When Os2CoGe (space group F-43m) is calculated with DFT (PBEsol), the calculated band gap is 0.00 eV.
We ran hybrid DFT (HSE06) on YLuTa2N4O2 (space group Fmm2) and found that its calculated band gap is 1.82 eV.
We ran revM06 on TlGaF6 (space group R-3) (+3% (0001) biaxial strain, out-of-plane dimension fixed) and found that its calculated band gap is 7.14 eV.
When PbGe2H6 (space group C2/m) is calculated with hybrid DFT (HSE06), the calculated band gap is 0.45 eV.
We ran PBEsol+DMFT on VBr3 (space group C2/m) and found that its calculated band gap is 0.33 eV.
In experiments on unstrained Sr3SiO (Pnma), the band gap is 0.84 eV (powder, diffuse reflectance). When orthorhombic inverse perovskite Sr3SiO (+2.25% shear, axes [100] and [010]) is calculated with r²SCANh, the calculated band gap is 0.98 eV.
When ZrNi4Sb (space group F-43m) (+2.4% biaxial strain in the (001) plane) is calculated with hybrid DFT (HSE06), the calculated band gap is 0.00 eV.
We ran r²SCAN-L on SnTiS3Te (space group P3m1) and found that its calculated band gap is 0.00 eV.
We ran mBEEF on C10H8BrNO2S (space group P-1) and found that its calculated band gap is 3.92 eV.
When MgMn3SeTe3 (space group Amm2) (in the MgZn3SeTe3 lattice) is calculated with DFT (PBEsol), the calculated band gap is 0.00 eV.
When Pt2NiCu9 (space group Cmmm) is calculated with DFT (PBEsol), the calculated band gap is 0.00 eV.
When Ag3RhCo6 (space group P3m1) is calculated with hybrid DFT (HSE06), the calculated band gap is 0.00 eV.
When Ni8Bi2P (space group Immm) is calculated with hybrid DFT (HSE06), the calculated band gap is 0.00 eV.
We ran WC on ZrSiS4 (space group I4_1/amd) (at 2 gigapascals) and found that its calculated band gap is 1.41 eV.
We ran rev-vdW-DF2 on MoPt2 (space group Immm) and found that its calculated band gap is 0.00 eV.
When unstrained SiC (6H, P63mc) is measured, the band gap is 3.0 eV (UV-Vis-NIR transmission). When 6H-SiC (+1.8% shear, axes [11-20] and [1-100]) is calculated with DD-RSH-CAM, the calculated band gap is 2.98 eV.